First-principles data

BaMgAu₂Cd [C2] by SevenNet-l3i5 (machine-learned potential) => E_form -0.60 eV/atom
Fe5Ga [C2/m] by PBEsol+DMFT => largest persistent d-electron local moment in the paramagnet 2.227 μ_B, largest instantaneous d-shell moment m_inst 2.564 μ_B
Y₂MnGa₈ [Cmmm], La substituting for Y (La_{Y}), 1 out of 6 by PBEsol => electronic density of states near the Fermi level (within about 0.4 eV) 0.490 states/eV per atom, spin polarization near the Fermi level -30.62 %, net spin magnetic moment per cell 5.025 μ_B, maximum local spin moment 1.846 μ_B
Ti2CoGa [P4/mmm], (110) surface, 5.9 Å film by v2-sregTM => calculated Eg 0.00 eV
L21 Co₂FeSi by optB86b-vdW => electronic density of states near the Fermi level (within about 0.4 eV) 1.181 states/eV per atom, spin polarization near the Fermi level -67.81 %, maximum local spin moment 2.692 μ_B [observed: ordered moment 2.6 μB (L2_1 full Heusler, for Fe, 300 K, XMCD at L2)]
In₄Al₃Sb₇ [Cm], Ge substituting for Sb (Ge_{Sb}) (site 5 of 7), 1 out of 21 by PBEsol+D3(BJ) (remark: doubtful: it includes the strain energy of another functional's geometry) => substitution energy 0.51 eV
Li₂SiF₆ [P321] by HSE06 => electron band mass 0.65 mₑ
CoAlSi [F-43m] by rev-vdW-DF2 => electronic density of states near the Fermi level (within about 0.4 eV) 0.648 states/eV per atom